{"compound": "tetragonal HfTiCrN3", "space_group": "No. 107", "method": "PBEsol", "enthalpy of formation [eV/atom]": -1.48}
{"compound": "K2WO4", "space_group": "C2/m", "system": "neutral W vacancy, 28-atom cell", "method": "PBEsol", "theoretical maximum gap around the Fermi energy [eV]": 1.946, "theoretical HOMO-LUMO gap [eV]": 1.946}
{"compound": "cubic Mg8Si3Ge", "space_group": "No. 221", "method": "LDA", "bulk modulus [GPa]": 60}
{"compound": "hexagonal FeRbCl3", "space_group": "No. 194", "method": "r²SCAN", "largest on-site spin moment [Bohr magnetons]": 3.544, "observed": "ordered moment = 2 μB (for Fe, 1.6 K, neutron powder diffraction)"}
{"compound": "tetragonal Ga2MnS4", "space_group": "No. 82", "system": "neutral Ga vacancy (site 2 of 2), 35-atom cell, from the pure elements", "method": "PET-OMat-S (machine-learned potential)", "formation energy E_f [eV]": 3.80}
{"compound": "trigonal GaInN2", "space_group": "No. 156", "system": "neutral In-on-Ga antisite, 36-atom cell, from the pure elements", "method": "PET-OMat-S+D3(BJ) (machine-learned potential)", "formation energy E_f [eV]": 0.88}
{"compound": "CoNiGe4", "space_group": "R-3m", "system": "neutral Co vacancy, 24-atom cell", "method": "PBEsol", "average displacement of first-nearest-neighbor atoms away from the defect site [Å]": -0.032, "maximum displacement of a host atom from its unrelaxed position [Å]": 0.098}
{"compound": "monoclinic InScYN3", "space_group": "No. 12", "system": "(100) face, 9.8 Å film", "method": "r²SCAN", "theoretical band gap [eV]": 1.09}